First-principles data

[WC] Li2NiCuO4 (lithium nickel copper oxide) (space group P2/m) (remark: doubtful: it includes the strain energy of another functional's geometry): total energy with respect to the I-4m2 structure = -20.51 meV per atom
[PBEsol] Si2CGe (space group Cm), +2% biaxial strain in the (001) plane: largest Ge–ligand distance in the first coordination shell = 2.451 Å, strain component in the direction normal to (001) = -1.258 %
[PET-OMAD-S (machine-learned potential)] Tl6VNbO8 (thallium vanadium niobium oxide) (space group Amm2), (001) plane strained biaxially by +1.6%: total energy per atom referenced to zero strain = 1.532 meV per atom, average in-plane normal stress (+ tensile, − compressive) = 0.755 GPa
[Stillinger-Weber (force field)] ordered ZnS0.8Te0.2 (space group R3m): incompressibility = 106 GPa
[HSE06@PBE] ordered Ge0.1Si0.9 (space group Cm), ε_[010] = +2%, uniaxial: computed VBM–CBM gap = 0.9 eV
[PBEsol] 4H-SiC (space group P6_3mc), [0001] axis strained by -2.4%, remaining dimensions unchanged: lowest zone-centre optic mode frequency (negative when imaginary) = 188.3 cm^-1, one-third of the trace of the high-frequency dielectric tensor = 7.151; vs lab value: unstrained SiC (4-layer polytype, P63mc): electronic permittivity 6.78 (along c, fit to measured refractive indices)
[PBEsol] In2Ga3P2As3 (space group Imm2), under an applied pressure of 1 GPa: computed VBM–CBM gap = 0.4 eV
[LDA] ordered SnS0.5Se0.5 (space group R-3m): c44 = 55.96 GPa, isotropic Poisson ratio (VRH) = 0.271, isotropic aggregate VP = 4.306 km/s, shear sound speed (polycrystalline) = 2.413 km/s, θD from the mean sound velocity = 275.7 K
[PBE+D3(BJ)] cubic Cs2AgInCl6: computed VBM–CBM gap = 1.0 eV
[PBEsol] Nb2Ge (niobium germanide) (space group P-3m1): incompressibility = 160 GPa
[LDA] Sb2S3, two-dimensional crystal: E_vac − E_VBM = 5.8 eV
[MACE-MPA-0 (machine-learned potential)] GaAlAsSb (space group P3m1): c44 = 24.31 GPa
[LDA] Au2AgAl intermetallic (space group P-6m2), under an applied pressure of 0.5 GPa: near-Fermi-level density of states (DOS, window half-width ≈ 0.4 eV) = 0.324 states/eV per atom
[SevenNet-l3i5 (machine-learned potential)] ZrSi (space group Fm-3m): incompressibility = 132 GPa
[PBEsol] Pb3HfZr2O9 (lead hafnium zirconium oxide) (space group P3m1): ε(0) = 49
[PBE] LiNi2S4 (lithium nickel sulfide) (space group Fd-3m): V/N = 16 Å³ per atom
[PBE] In5N2Sb3 (space group I-4m2): theoretical density = 5.978 g/cm3, nearest-neighbor distance averaged over all atoms = 2.503 Å, lattice parameter a = 4.120 Å, unit-cell edge length c = 31.66 Å, average of the 4 shortest interatomic distances from the N site = 2.307 Å
[PET-OMAD-S (machine-learned potential)] Ag3VO4 (silver vanadium oxide) (space group P-1), (001)-plane biaxial strain: +3%, cell clamped out of plane: total energy per atom referenced to zero strain = 9.049 meV per atom, average in-plane normal stress (+ tensile, − compressive) = 2.973 GPa
[PBE] ordered Ge0.8125Si0.1875 (space group P3m1) (remark: doubtful: it includes the strain energy of another functional's geometry): formation energy from the elements = 0.0 eV/atom
[PET-OMAD-S+D3(BJ) (machine-learned potential)] HfZrSn2S8 (hafnium zirconium tin sulfide) (space group P3m1) (remark: without LO-TO splitting): top zone-centre optical mode = 360 cm^-1
[LDA] Hf8Al2C3N3 (space group P-3m1): near-Fermi-level density of states (DOS, window half-width ≈ 0.4 eV) = 0.345 states/eV per atom
[PET-MAD-S 1.6 (machine-learned potential)] LiAsF6 (space group R-3), +0.8% biaxial strain in the (0001) plane: V/N = 12 Å³ per atom
[PET-OMAD-S (machine-learned potential)] TaNbN2 (space group P3m1): incompressibility = 251 GPa
[r2SCAN] GaAlNAs (space group R3m): formation energy from the elements = -0.4 eV/atom
[PBE] HfSnO4 (hafnium tin oxide) (space group P2/c) (remark: doubtful): harmonic mean of the directional hole effective masses = 4.000 m_e
[r2SCAN] Hf2GeSiO8 (space group C2/m): formation energy from the elements = -3.0 eV/atom
[PBEsol] PdCd7 intermetallic (space group Pmm2): near-Fermi-level density of states (DOS, window half-width ≈ 0.2 eV) = 0.256 states/eV per atom
[PBEsol] Ba2FeNbO6 (barium iron niobium oxide) (space group P4/mmm), (110)-plane biaxial strain: +1.6%, cell clamped out of plane: nearest-neighbor distance averaged over all atoms = 2.151 Å, shortest Ba–neighbor distance in the first coordination shell = 2.784 Å, largest Ba–ligand distance in the first coordination shell = 3.027 Å
[HSE06] ordered Zn0.25Cd0.75Se (space group I-42m), ε_[110] = -2.4%, uniaxial: computed VBM–CBM gap = 1.5 eV
[PBEsol] TiAgAl intermetallic (space group P3m1): lowest zone-centre optic mode frequency (negative when imaginary) = 54.42 cm^-1
[LDA] Cd2HgF6 (cadmium mercury fluoride) (space group P-3m1), (0001) plane strained biaxially by -1.5%: effective mass of electrons = 0.36 m_e
[PET-MAD-S 1.6 (machine-learned potential)] Sc2GaAlN4 (scandium gallium aluminum nitride) (space group I4/mmm): shear sound speed (polycrystalline) = 5.709 km/s, θD from the mean sound velocity = 865.3 K